[PET-MAD-S 1.6 (machine-learned potential)] O3 Pb1 Zr1 (space group Amm2, #38): cell volume per atom = 14.6 A^3/atom [measured: volume = 14.36 Å³/atom (diffraction)]
[LDA] L21 MnNi2Sb: mean density of states in a window of roughly ±0.2 eV centred on EF = 0.600 states/eV per atom, mean Fermi velocity ⟨vF⟩ = 4.229 10⁵ m/s, electron spin polarization in an energy window around EF = -7.79 %, maximum local spin moment = 3.436 Bohr magnetons
[PBEsol] Hf1 O8 Ti2 Zr1 (space group Pm, #6), +2% uniaxial strain along [001]: effective mass of electrons = 1.01 mₑ
[GFN1-xTB (tight binding)] 1T-TiS2, +2% biaxial strain in the (0001) plane (remark: doubtful: it relaxed to a cell whose proportions differ from the given one's by over 8%): total energy per atom referenced to zero strain = 5.370 meV atom⁻¹, mean in-plane stress σ∥ (positive = tensile) = 2.412 GPa